Computed values

Ag-Cu-Ni-Pb compound Ag₃Cu₂NiPb₂ [No. 38] | r2SCAN meta-GGA (remark: doubtful: it includes the strain energy of another functional's geometry) | formation energy from the elements: 0.2 eV atom⁻¹
ordered ZnS₀.₅Te₀.₅ [No. 115] | PET-OMAD-S (machine-learned potential) | V/N: 23 Å3/atom
indium arsenide (InAs) [No. 129] | PBE+D3(BJ) | V/N: 23 Å3/atom; vs experiment: InAs (F-43m): volume 27.79 Å³/atom (diffraction)
Pb₂GeSe₃ [No. 164] | DFT (PBEsol) (remark: doubtful) | C44: 54.64 GPa | Hill-averaged Poisson ratio: 0.243 | longitudinal sound speed in the polycrystalline material: 3.654 km/s | transverse acoustic velocity v_T in polycrystalline form: 2.130 km/s | Θ_D (elastic): 237.8 K
beryllium zinc oxide (BeZnO₂) [No. 122] | TASK | hole effective mass m_h* harmonically averaged over directions: 1.324 m_0
bismuth antimonide (BiSb) [No. 225] | DFT-LDA (remark: doubtful) | electronic density of states near the Fermi level (within about 0.2 eV): 0.208 states/eV per atom | avg. Fermi velocity v_F: 7.227 10⁵ m/s
copper indium bromide (CuInBr₄) [No. 156] | DFT-LDA | formation energy from the elements: -0.7 eV atom⁻¹
PbZrSrBaO₆ [No. 47] | SevenNet-0 (machine-learned potential) | minimum optical phonon frequency ω_min at the Γ point (imaginary modes negative): -133.0 cm⁻¹
Eu₂OTe [No. 166] | DFT (PBE) | unit cell dimension a: 4.004 angstrom | c-axis lattice parameter: 20.81 angstrom | volumetric mass density: 7.716 g cm⁻³ | ⟨d_NN⟩: 2.786 angstrom | shortest O nearest-neighbour distance: 2.664 angstrom | longest O bond length in the first coordination shell: 2.664 angstrom
cesium potassium manganese fluoride (Cs₂KMn₃F₉) [No. 160] | r2SCAN meta-GGA | maximum local spin moment: 4.600 μB
ordered In₀.₅Ga₀.₅S₀.₅Se₀.₅ [No. 187], +1% (0001) biaxial strain | PET-MAD-S 1.6+D3(BJ) (machine-learned potential) | energy relative to the unstrained structure: 1.639 meV per atom | mean in-plane stress (negative in compression): 1.029 GPa
Sc-Ag-Sn compound ScAgSn [No. 189] | r2SCAN meta-GGA | V/N: 21 Å3/atom; vs experiment: volume 20.94 Å³/atom (293 K, diffraction)
Ba2TiSnO6 [Fm-3m] | AM05 | V/N: 13 Å3/atom
AuScSe2 [P3m1] | PET-MAD-S 1.6 (machine-learned potential) | formation energy from the elements: -1.1 eV atom⁻¹
bismuth indium telluride (BiInTe₃), nanosheet | DFT (PBEsol) (remark: doubtful) | E_vac − E_CBM: 4.7 eV
BaTiO3 [Amm2], -2.4% biaxial strain in the (100) plane | DFT (PBE) | minimum optical phonon frequency ω_min at the Γ point (imaginary modes negative): -201.2 cm⁻¹
GaInC₃N₆ [No. 161] | r2SCAN meta-GGA | average electron effective mass: 0.89 m_0
ordered Sn₀.₅₆₂₅Si₀.₄₃₇₅ [No. 6] | PET-MAD-S 1.6 (machine-learned potential) | Voigt–Reuss–Hill shear modulus: 28.63 GPa | Hill-averaged Young's modulus: 73.07 GPa
ordered Zr₀.₅Ti₀.₅PCl, nanosheet | r2SCAN meta-GGA (remark: doubtful) | E_vac − E_VBM: 6.8 eV
gallium aluminum arsenide (Ga₃Al₄As₇) [No. 160], R3m-type order, 29% pairs of dissimilar atoms | DFT (PBE) | V/N: 24 Å3/atom
Sn₃SSe₅, nanosheet, both in-plane lattice constants changed by +1% | RPBE (remark: doubtful) | E_vac − E_CBM: 5.1 eV
cubic TiSrO₃, uniaxial strain ε = -1% along [110] | HSEsol | calculated minimum direct energy gap: 3.593 eV; vs experiment: unstrained TiSrO3 (perovskite, Pm-3m): smallest direct gap 3.75 eV (ellipsometry)
Ni [Fm-3m], -0.75% biaxial strain in the (001) plane | DFT (PBE) | V/N: 11 Å3/atom; vs experiment: unstrained Ni (Fm-3m): volume 10.94 Å³/atom (diffraction)
tantalum silicide (Ta₂Si) [No. 140], +2% (100) biaxial strain, out-of-plane dimension fixed | MACE-MPA-0 (machine-learned potential) | energy relative to the unstrained structure: 20.77 meV per atom | mean in-plane stress (negative in compression): 9.909 GPa